Computed values

hybrid DFT (HSE06) run on ScLiGaAl (Pmmm) finished: lowest q = 0 optical phonon frequency ν_opt (minus sign if imaginary) = 140.6 cm⁻¹
DFT (r2SCAN) run on ZrMo2O8 (C2/c, no. 15), -2.25% uniaxial strain along [001] finished: lattice parameter a = 11.47 Å, lattice parameter b = 7.934 Å, c-axis length = 7.312 Å, density = 4.803 g cm⁻³, mean nearest-neighbour (NN) spacing = 1.829 Å, min. Zr–1NN distance = 2.142 Å [expt.: ZrMo2O8 (C2/c): a = 11.433, b = 7.935, c = 7.46 Å (single crystal, single-crystal diffraction, on the paper's own axes); unstrained ZrMo2O8 (monoclinic, C2/c): density = 4.771 g/cm³ (powder, X-ray density, X-ray diffraction)]
r2SCAN+D4 run on BaCaCO3F2 (P6_3/mmc, no. 194) finished: static dielectric constant ε_0 = 15
MACE-MPA-0 (machine-learned potential) run on Mg2Cd2STe3 (Pmm2, no. 25) finished: lowest q = 0 optical phonon frequency ν_opt (minus sign if imaginary) = 34.12 cm⁻¹
DFT (r2SCAN) run on B8 AlP, at 2 GPa finished: lattice parameter a = 3.576 Å, c-axis length = 5.678 Å, density = 3.061 g cm⁻³, mean nearest-neighbour (NN) spacing = 2.506 Å, min. Al–1NN distance = 2.506 Å, longest Al–neighbour distance in the first coordination sphere = 2.506 Å [expt.: AlP (cubic, F-43m) at ambient pressure: density = 2.4 g/cm³ (300 K)]
hybrid DFT (HSE06) run on MgSiO3 (Pm-3m) finished: density = 3.924 g cm⁻³, mean nearest-neighbour (NN) spacing = 1.889 Å, lattice parameter a = 3.489 Å, mean distance between the magnesium site and the 12 closest atoms = 2.467 Å [expt.: MgSiO3 (enstatite, Pbca): density = 3.19 g/cm³]
hybrid DFT (HSE06) run on Ag3BiTe4 (C2/m) finished: mean atomic volume = 28 Å^3/atom
DFT (r2SCAN) run on MgScNO (Pmma, no. 51) finished: hole effective mass (harmonic mean over directions) = 0.571 mₑ